Simulation summary

Within PBEsol, AsGaPTl [No. 25] is found to have an average volume per atom of 25 Å³ per atom.
Within SevenNet-l3i5 (machine-learned potential), BaO₆PbSn₂ [No. 123] (uniaxially strained by -1% along [100]) is found to have an average volume per atom of 14 Å³ per atom.
Ba2H3NSe6 [P-62m] was studied in PBEsol, where its average volume per atom equals 23 Å³ per atom.
WC-type molybdenum monocarbide was studied in BLYP, where its average volume per atom equals 11 Å³ per atom.
MgSiO3 [Pbcn] (-1.2% biaxial strain in the (001) plane) was studied in rigid-ion Morse (force field), where its average volume per atom equals 11 Å³ per atom. In experiments on unstrained MgSiO3 (Pbcn), the volume is 10.75 Å³/atom (diffraction).
Within rigid-ion Morse (force field), Al₂O₆SrZr [No. 123] (under 6 GPa) is found to have an average volume per atom of 10 Å³ per atom.
Within r2SCAN, Ge₂HfO₆Zr [No. 38] is found to have an average volume per atom of 14 Å³ per atom.
Bi₂GaO₆Sc [No. 148] was studied in MACE-MPA-0 (machine-learned potential), where its average volume per atom equals 13 Å³ per atom.
Within PBE, LiAu2As2 [I4/mmm] is found to have an average volume per atom of 21 Å³ per atom.
TaMoCuAl5 [P4/mmm] was studied in EAM (force field), where its average volume per atom equals 16 Å³ per atom.
Cr₂Na₅Ni₄O₁₂ [No. 2] was studied in PBE+U, where its average volume per atom equals 11 Å³ per atom.
Within PBE, As₂Ga₆PSb₃ [No. 6] (uniaxially strained by +0.75% along [001]) is found to have an average volume per atom of 26 Å³ per atom.
Within PBEsol, Ti5Ge3 [P63/mcm] (+1% biaxial strain in the (0001) plane) is found to have an average volume per atom of 16 Å³ per atom. In the lab, unstrained Ti5Ge3 (P63/mcm) shows a volume of 16.06 Å³/atom (diffraction).
Within r2SCAN, ordered HgTe₀.₇₅Se₀.₂₅ [No. 215] is found to have an average volume per atom of 34 Å³ per atom.
B2 AuZn [Pm-3m] (-1% biaxial strain in the (001) plane) was studied in AM05, where its average volume per atom equals 15 Å³ per atom. Experiment gives unstrained AuZn (Pm-3m) a volume of 15.48 Å³/atom (diffraction).
Within rev-vdW-DF2, SnBi2Sb2Te7 [P3m1] is found to have an average volume per atom of 33 Å³ per atom.
Al₄P₂SeTe [No. 42] was studied in PBEsol, where its average volume per atom equals 21 Å³ per atom.
Within RPBE, ordered Zr₀.₅Ti₀.₅N [No. 123] is found to have an average volume per atom of 11 Å³ per atom.
Within PET-MAD-S 1.6 (machine-learned potential), VWCN [Pmn21] is found to have an average volume per atom of 10 Å³ per atom.
Within PBEsol, Al₃C₅Hf₃ [No. 194] (-1% equibiaxial strain in (0001)) is found to have an average volume per atom of 12 Å³ per atom.
Within Stillinger-Weber (force field), CdZn7S6Te2 [P3m1] is found to have an average volume per atom of 23 Å³ per atom.
Cs2NaBiI6 [I4/mmm] was studied in r2SCAN, where its average volume per atom equals 47 Å³ per atom.
Within PBEsol, L11 AgPt is found to have an average volume per atom of 16 Å³ per atom.
Within PBE, cubic perovskite YAlO3 [Pm-3m] is found to have an average volume per atom of 10 Å³ per atom. In experiments on YAlO3 (P63/mmc), the volume is 12.34 Å³/atom (diffraction).
Br₂CsIPb [No. 47] was studied in PET-MAD-S 1.6 (machine-learned potential), where its average volume per atom equals 45 Å³ per atom.
ordered Cd₀.₇₅Zn₀.₂₅Se [No. 6] (under 8 GPa) was studied in LDA, where its average volume per atom equals 24 Å³ per atom.
Within MACE-MPA-0 (machine-learned potential), Ag₂CuSn [No. 156] (under 6 GPa) is found to have an average volume per atom of 18 Å³ per atom.
Within PET-OMAD-S (machine-learned potential), Ag3Cu3Sn2 [Pm] (-0.75% biaxial strain in the (001) plane) is found to have an average volume per atom of 16 Å³ per atom.
Within PBEsol, O₆Pb₂SnZr [No. 99] is found to have an average volume per atom of 14 Å³ per atom.
Sc2In [P63/mmc] (-1.2% biaxial strain in the (10-10) plane) was studied in WC, where its average volume per atom equals 22 Å³ per atom.
Within r2SCAN, KLaSn2O6 [Fm-3m] is found to have an average volume per atom of 13 Å³ per atom.
Within GFN1-xTB (tight binding), vanadium nitride (VN) [No. 129] (remark: doubtful) is found to have an average volume per atom of 8 Å³ per atom. Experiment gives VN (Fm-3m) a volume of 8.79 Å³/atom (diffraction).